First-principles data

DFT-PBE gives a (010) slab of Cd3SSeTe (Imm2) (d_slab = 6.6 Å) an ionisation energy of 5.37 eV.
DFT-PBE gives RuCoIrNiSi8 (P2/m) a density of states N(E) averaged over approximately EF ± 0.4 eV of 0.354 states/eV per atom.
RPBE+D3 gives Bi2SSeTe (R3m) a CBM effective mass of 0.14 m0.
RPBE gives the (110) surface of AlN (F-43m) (9.3 Å film) a γ_surf of 2.27 J m-2.
DFT-PBE gives the (100) surface of SnGeO4 (Cmmm) (9.8 Å film) an electron affinity χ of 7.18 eV.
DFT (LDA) gives ZrTiSnSe6 (Cm) a density of states N(E) averaged over approximately EF ± 0.2 eV of 0.265 states/eV per atom.
DFT-PBEsol gives a (0001) slab of Ag (R-3m) (d_slab = 7.0 Å) (remark: doubtful) a density of states N(E) averaged over approximately EF ± 0.2 eV of 0.308 states/eV per atom.
DFT (LDA) gives cubic diamond (C) a computed minimum direct band gap of 5.591 eV. When it is measured, the smallest direct gap is 7.3 eV (ultraviolet reflectance with Kramers-Kronig analysis).
DFT-PBE gives LaScCo2Te2 (P-4m2) an excess enthalpy over a mechanical mixture of F-43m ScCoTe and F-43m LaCoTe of 63.48 meV/atom.
DFT-PBEsol predicts that a neutral indium-site vacancy (V_In) (site 1 of 3) in GaIn3O6 (R3) (40-atom simulation cell) has a total spin magnetic moment of the cell of 3 Bohr magnetons and a maximum local spin moment of 0.363 Bohr magnetons.
PET-OMat-S (machine-learned potential) gives a (110) slab of HfTiN2 (P4/mmm) (d_slab = 4.3 Å) a γ_surf of 1.16 J m-2.
DFT-PBEsol predicts that a slab cut parallel to the (11-20) plane of BaSrO2 (~8 Å thick ({110} of the parent cubic lattice), outermost Ba replaced by Pb) has an electron affinity χ of 1.40 eV.
DFT-PBE gives the (010) surface of Pt2Si (Pnma) (7.3 Å film) (remark: doubtful) a density of states N(E) averaged over approximately EF ± 0.2 eV of 0.316 states/eV per atom.
DFT-PBEsol gives CaZrS3 (Pnma) a computed energy band gap of 0.42 eV.
rev-vdW-DF2 gives the (110) surface of RuCoNiGe6 (Imm2) (9.8 Å film) (remark: doubtful: it includes the strain energy of another functional's geometry) a γ_surf of 0.95 J m-2.
PET-OMat-S (machine-learned potential) predicts that cubic GaN has a mean atomic volume of 11.8 A^3/atom. Measurements on GaN (P63mc) find a volume of 11.52 Å³/atom (diffraction).
DFT-PBEsol predicts that Sb substituting for Se (site 6 of 7) in a sheet of Pt4Se7Te (14.3% Sb) has a lattice parameter a of 3.766 Å, a unit cell dimension b of 6.599 Å, a height difference Δz between the highest and lowest atoms of 7.806 Å, an average of the 3 shortest interatomic distances from the doping site of 2.660 Å and a relative variation of the area per atom of 1.277 %.
PBE+D3(BJ) predicts that W2SSe3 (P2/m) has a mean atomic volume of 19.3 A^3/atom.
DFT-HSE06 predicts that a neutral phosphorus-site vacancy (V_P) (next to 3 Al and 1 In) in In2AlP3 (P3m1) (24-atom simulation cell) has a computed maximum bandgap in the neighbourhood of the Fermi energy of 0.481 eV and a computed HOMO-LUMO energy gap ΔEHL of 0.000 eV.
MACE-MPA-0 (machine-learned potential) predicts that WMo2 (Fmmm) has a mean atomic volume of 15.8 A^3/atom.
DFT-r2SCAN gives a free-standing 2D crystal of TaWSe4 a density of states N(E) averaged over approximately EF ± 0.4 eV of 0.446 states/eV per atom.
DFT-PBEsol gives a neutral magnesium-site vacancy (V_Mg) in MgLa6Al (P4/mmm) (vs. pure elements, 32 atoms/cell) a ΔEf of 1.70 eV.
DFT-PBEsol predicts that LaScO3 (C2/m) has a total (electronic + ionic) dielectric constant of 13.1. Experiment gives LaScO3 (Pnma) a static permittivity of 30 (298 K).
DFT-PBE predicts that Ga substituting for In in LiInOTe (Pmm2) (1 in 8) has a density of states N(E) averaged over approximately EF ± 0.4 eV of 0.204 states/eV per atom.
HSE06@PBE predicts that niobium replacing molybdenum (Nb_Mo) in a sheet of ZrMo2O8 (25% Nb doping) (remark: doubtful) has an electron affinity χ of 7.61 eV.
WC gives a (001) slab of rock-salt AgCl (d_slab = 5.4 Å) (remark: doubtful: it includes the strain energy of another functional's geometry) a γ_surf of 0.20 J m-2.
PET-MAD-S 1.6 (machine-learned potential) predicts that Pt2GeSi (P2_1/m) has a compression modulus of 151 GPa.
DFT-PBEsol gives a (001) slab of tetragonal scheelite BiVO4 (I4_1/a) (d_slab = 11.6 Å) an ionisation energy of 7.18 eV.
PW91 gives a (010) slab of TiPtSi (Pnma) (d_slab = 7.6 Å) an E_vac − EF of 4.67 eV.
PBE0@PBE gives a (010) slab of HfZrO4 (P2_1/m) (d_slab = 5.4 Å) a computed minimum direct band gap of 5.764 eV.
r2SCAN+rVV10 predicts that Ni substituting for Cu (12-fold site) in Cu2Sb (P4/nmm) (under -1.5% of biaxial strain in the (001) plane, 1 in 16) (remark: doubtful: it includes the strain energy of another functional's geometry) has a substitution energy of -0.40 eV.
DFT-PBEsol predicts that a (110) slab of L21 CrCo2Si (d_slab = 5.9 Å) has an E_vac − EF of 4.80 eV.